| Compound | Space group | Case | experiment | Functional | Remark | Result |
|---|---|---|---|---|---|---|
| InGaAl2N4 | Cm | - | - | MACE-MPA-0 (machine-learned potential) | - | atomic volume 12.2 Å³/atom |
| ScYGaN3 | Cm | - | - | PBEsol | - | electron band mass 0.31 m₀ |
| KNaCr2Se4 | C2/m | ferromagnetic (100) sheets with alternating magnetization | - | optB86b-vdW+U | - | net magnetic moment μ 0.00 μB per atom |
| Cu3TaSe4 | P-43m | on the lattice of Cu3TaS4 | unstrained Cu3TaSe4 (P-43m): band gap = 2.43 eV (powder, optical absorption) | LDA | - | theoretical band gap 1.39 eV |
| V2Ti2S7Se | P3m1 | - | - | PBE+D3(BJ) | - | net magnetic moment μ 0.11 μB per atom |
| Lu2MnGa8 | P4/mmm | - | - | PBE | - | atomic volume 18.1 Å³/atom |
| LuAl3O6 | R3 | (11-20) in-plane biaxial strain of +2.25% | - | mBJ | - | theoretical minimum direct energy gap 6.471 eV |
| TiNbAlC | P-3m1 | - | - | PET-OMAD-S (machine-learned potential) | - | atomic volume 14.0 Å³/atom |
| Y2TaNbO8 | P2 | - | - | GW (G₀W₀@PBE) | - | theoretical band gap 5.32 eV |
| Sr2ZrHfO6 | I4/m | -3% biaxial strain in the (110) plane | - | PET-OMat-S (machine-learned potential) | - | atomic volume 13.5 Å³/atom |
| AlBP2 | P3m1 | - | - | PBEsol | - | lowest optical-branch frequency at the BZ center (negative for an imaginary mode) 119.8 cm^-1 |
| Al7N2P3As2 | Imm2 | - | - | PBE | - | atomic volume 18.0 Å³/atom |
| L10 NiPt | - | - | - | r2SCAN | without LO-TO splitting | highest optical phonon frequency at Γ 235 cm^-1 |
| Cs2FI | R-3m | pressure: 1.5 GPa | - | PBE | - | ΔV/V_0 -9.206 % |
| GeSiCSn | R3m | - | - | rev-vdW-DF2 | - | ΔH_f 0.20 eV/atom |
| In3GaAs2Sb2 | R3m | uniaxial strain ε = +1% along [11-20] | - | PBE | - | atomic volume 31.6 Å³/atom |
| MnSi2 | I4/mcm | - | - | r2SCAN | - | electronic DOS in a window of about ±0.2 eV centered on the Fermi energy 0.503 states/eV per atom |
| RuIr | R-3m | - | - | LDA | - | electronic DOS in a window of about ±0.2 eV centered on the Fermi energy 0.873 states/eV per atom; mean Fermi speed 7.187 10⁵ m/s |
| TiSi2O6 | C222 | (100) in-plane biaxial strain of +2.4% | - | PBE | doubtful | m_h* (harmonic average over directions) 1.957 m₀ |
| LiFeC2O6 | R32 | uniaxial strain ε = +0.75% along [0001] | - | PBE | - | net magnetic moment μ 0.50 μB per atom |
| HfSnTe2Se2 | C2 | - | - | PET-MAD-S 1.6+D3(BJ) (machine-learned potential) | - | lowest optical-branch frequency at the BZ center (negative for an imaginary mode) 35.86 cm^-1 |
| NbZrV2Si4 | Pmm2 | - | - | r2SCAN | - | atomic volume 15.1 Å³/atom |
| tellurium-I | - | uniaxial strain ε = +0.8% along [11-20] | unstrained Te (A8, P3121): a = 4.456, c = 5.927 Å (298 K); unstrained Te (hexagonal-rhombohedral, metallic, P3121): density = 6.24 g/cm³ | PBE+D3(BJ) | - | unit-cell edge length a 4.312 angstrom; unit-cell parameter c 5.961 angstrom; density 6.590 g/cc; mean nearest-neighbour distance 2.915 angstrom; shortest Te–neighbor distance in the first coordination shell 2.915 angstrom; longest center-to-vertex distance in the Te coordination polyhedron 2.917 angstrom |
| 27R-silicon carbide | R3m | - | SiC (β, cubic, F-43m): formation enthalpy = -65.3 kJ/mol (298 K) | PET-OMAD-S (machine-learned potential) | - | ΔH_f -0.27 eV/atom |
| MnGaSe2I | P2/m | - | - | r2SCAN | - | atomic volume 27.3 Å³/atom |
| TaIrAl2 | I-4m2 | - | - | MACE-MPA-0 (machine-learned potential) | - | atomic volume 15.3 Å³/atom |
| Be12Pt | I4/mmm | +0.75% uniaxial strain along [001] | - | PBE | - | lowest optical-branch frequency at the BZ center (negative for an imaginary mode) 99.27 cm^-1 |
| Ni3Cu3Al2 | R-3m | cell parameters taken from Ni3Cu3Sn2 | - | PBE | - | electronic DOS in a window of about ±0.2 eV centered on the Fermi energy 0.587 states/eV per atom |
| cubic cesium hexafluoroaluminate | - | uniaxial strain ε = -1% along [110] | - | r2SCAN | without LO-TO splitting | highest optical phonon frequency at Γ 567 cm^-1 |
| MoAg | Cmmm | uniaxial strain ε = -1.2% along [100] | - | PBEsol | - | electronic DOS in a window of about ±0.2 eV centered on the Fermi energy 0.649 states/eV per atom; mean Fermi speed 5.898 10⁵ m/s; ΔE vs. the undeformed cell 0.118 meV atom⁻¹; applied uniaxial stress (σ > 0 for tension) -0.364 GPa |
| WNb3S8 | P-6m2 | (0001) in-plane biaxial strain of +1% | - | GFN1-xTB (tight binding) | - | atomic volume 16.8 Å³/atom |
| Fe3Co2Pd5 | C2/m | +0.8% biaxial strain in the (100) plane | - | PBE | - | longest center-to-vertex distance in the Co coordination polyhedron 2.717 angstrom; ε_zz (z normal to the (100) plane) -0.610 % |